How well do first-principles methods describe K3Na(SO4)2 (P-3m1)?

Density. Calculations give 2.73 g/cm³ with r2SCAN meta-GGA, 2.64 g/cm³ with HSE06 hybrid DFT, 2.72 g/cm³ with DFT (PBEsol), 2.55 g/cm³ with DFT (PBE) and 2.8 g/cm³ with r²SCAN+rVV10. Measurements give 2.7 g/cm³ (glaserite (aphthitalite)) and 2.702 g/cm³ (aphthitalite, X-ray).

Lattice constant c. Calculations give 7.289 Å with r2SCAN meta-GGA and 7.293 Å with DFT (PBEsol). In the lab it is 7.33 Å (aphthitalite).

Lattice constant a. Calculations give 5.668 Å with DFT (PBEsol) and 5.662 Å with r2SCAN meta-GGA. In the lab it is 5.68 Å (aphthitalite), 5.67 Å and 5.66 Å (aphthitalite).

Volume. Calculations give 14.4 Å³/atom with optB88-vdW, 14.45 Å³/atom with r2SCAN meta-GGA, 14.07 Å³/atom with LAK, 14.57 Å³/atom with PET-OMAD-S (machine-learned potential), 15.61 Å³/atom with MACE-MPA-0 (machine-learned potential), 14.93 Å³/atom with HSE06 hybrid DFT, 15.09 Å³/atom with DFT (PBE), 14.5 Å³/atom with DFT (PBEsol), 14.61 Å³/atom with SevenNet-0+D3(BJ) (machine-learned potential), 14.42 Å³/atom with PET-MAD-S 1.6 (machine-learned potential) and 14.08 Å³/atom with r²SCAN+rVV10. Measurements give 14.59 Å³/atom (diffraction).